Calculated properties

Compound; Space group; Case; Theory; Volume [Å³/atom]; measured
Pt3Cu2; R-3m; at 20 GPa; MEAM (force field); 13.0; -
Cd3BeS2Te2; R3m; -; optB88-vdW; 27.3; -
TaCr2InB4; Pmmm; -; N12; 10.2; -
NiAs-type NbS; P6_3/mmc; under 7.5 GPa; HSE12s; 14.7; NbS (P63/mmc) at ambient pressure: volume = 15.42 Å³/atom (diffraction)
GaRuCl6; R-3; (0001) plane strained biaxially by -3%; HSE06; 20.2; -
B1 TlCl; -; (110) plane strained biaxially by -2%; HSE06; 33.9; unstrained TlCl (Pm-3m): volume = 29.68 Å³/atom (diffraction)
VLiBr4; P2/m; spin-parallel state; r2SCAN+rVV10; 24.9; -
SrBaGeAs2; P2_1; (001) plane strained biaxially by +0.75%; r2SCAN; 30.3; -
ZnAg2Mg; P4/mmm; -; PBEsol; 16.3; ZnAg2Mg (Fm-3m): volume = 16.78 Å³/atom (diffraction)
MoTaAsP; Imm2; -; PET-OMat-S (machine-learned potential); 16.1; -
Cd3Au2Sc2; R-3m; -; PBEsol; 20.0; -
SnAgMn2Te4; I-42m; -; MACE-MPA-0 (machine-learned potential); 34.5; -
Sn4CuNi2; R-3m; -; PBEsol; 18.4; -
Ga2PdCo2IrMn2; P-4m2; (001) plane strained biaxially by +2.4%; PBEsol; 12.9; -
InGeSb; R3m; -; PBEsol; 26.0; -
GaZnAgS3; Cm; (001) plane strained biaxially by -2%; r2SCAN; 20.4; -